| compound | symmetry | method | result | observed |
|---|---|---|---|---|
| cubic barium yttrium tantalate | - | HSE06 | calculated VBM–CBM gap 5.0 eV | band gap = 4.6 eV (powder, diffuse reflectance) |
| MoCo2B4 | Immm | r2SCAN | B0 322 GPa | - |
| K2PdTe2 | Immm | HSE06 with spin-orbit coupling | calculated VBM–CBM gap 0.7 eV | - |
| Cs2SO4 | P63mc | HSE06 | calculated VBM–CBM gap 7.0 eV | - |
| potassium tin arsenide (KSnAs) | P6_3mc, #186 | PBE | calculated minimum direct energy gap 0.46 eV | - |
| Ni3O12Os2Si2 | C2/m, #12 | PBE | magnetic moment 0.2 μ_B/atom | - |
| barium indium oxide (BaIn2O4) | P2_1/m, #11 | PBEsol | calculated minimum direct energy gap 2.32 eV | BaIn2O4 (monoclinic, P21/c): band gap = 2.8 eV (powder, diffuse reflectance) |
| In4SnS8 | R3m | HSE06 | calculated minimum direct energy gap 1.31 eV; mass per unit volume 4.49 g/cm^3; signed distance to the hull of all other phases (positive above) 16 meV atom⁻¹ | In4SnS8 (Fd-3m): band gap = 2.0 eV (approximate) |